According to DFT-r2SCAN, Tc4N (space group C2/m) has a formation energy of -0.03 eV/atom.
According to DFT-r2SCAN, Al3Ni2CoY3 (space group P-62m, no. 189) has a formation energy of -0.50 eV/atom.
At the DFT-r2SCAN level, Zr3P (space group Cmcm, no. 63) shows a formation energy of -0.92 eV/atom.
At the DFT-r2SCAN level, In3Hf4O12 (space group R3) shows a formation energy of -2.92 eV/atom.
At the DFT-r2SCAN level, Pa2Si (space group P6222, no. 180) shows a formation energy of -0.36 eV/atom.
According to DFT-r2SCAN, Ti5Si4 (space group Pnma) has a formation energy of -0.81 eV/atom. In the lab, Ti5Si4 (P41212) shows a formation enthalpy of -683 kJ/mol (mass spectrometry).
At the DFT-r2SCAN level, Ni2CoFeMn2 (space group P4mm, no. 99) shows a formation energy of -0.23 eV/atom.
According to DFT-r2SCAN, alumotantite (aluminium tantalate) has a formation energy of -3.21 eV/atom.
At the DFT-r2SCAN level, InHf3 (space group Pm-3m, no. 221) shows a formation energy of -0.18 eV/atom.
At the DFT-r2SCAN level, SnTiBa2O6 (space group Amm2, no. 38) shows a formation energy of -2.94 eV/atom.
According to DFT-r2SCAN, InMg2BiO6 (space group R3, no. 146) has a formation energy of -1.99 eV/atom.
According to DFT-r2SCAN, Zr6Re6AlSi5 (space group P-62c) has a formation energy of -0.76 eV/atom.
At the DFT-r2SCAN level, HfPa2SiN2 (space group I-4m2, no. 119) (nonmagnetic calculation) shows a formation energy of -1.43 eV/atom.
According to DFT-r2SCAN, L12 Ni3Ge has a formation energy of -0.24 eV/atom. Experiment gives Ni3Ge (Pm-3m) a formation enthalpy of -117 kJ/mol.
According to DFT-r2SCAN, MgVO2 (space group R-3m) has a formation energy of -2.60 eV/atom.
At the DFT-r2SCAN level, HfRuRh2In2 (space group P3m1) shows a formation energy of -0.64 eV/atom.
At the DFT-r2SCAN level, Ti4Be2O (space group Fd-3m) shows a formation energy of -0.95 eV/atom.
According to DFT-r2SCAN, MgSc3O (space group P3m1, no. 156) has a formation energy of -1.24 eV/atom.
According to DFT-PBEsol, Al3Nb2Hf3N (space group P63/mcm, no. 193) has a formation energy of -0.73 eV/atom.
According to r2SCAN+rVV10, CuSi2N3 (space group Cmc21, no. 36) has a formation energy of -0.92 eV/atom.
According to DFT-r2SCAN, V4ZnAl (space group P4/mmm) has a formation energy of -0.10 eV/atom.
According to DFT-r2SCAN, V2Be3Si (space group P63/mmc) has a formation energy of -0.46 eV/atom.
At the r2SCAN+rVV10 level, TaTe (space group Pnma) (no spin) shows a formation energy of -0.12 eV/atom.
According to DFT-r2SCAN, orthorhombic SrPbO3 (space group Pnma) has a formation energy of -1.93 eV/atom. Experiment gives SrPbO3 (Pnma) a formation enthalpy of -949.4 kJ/mol (powder, 298.15 K, isoperibol solution calorimetry in 6M HCl).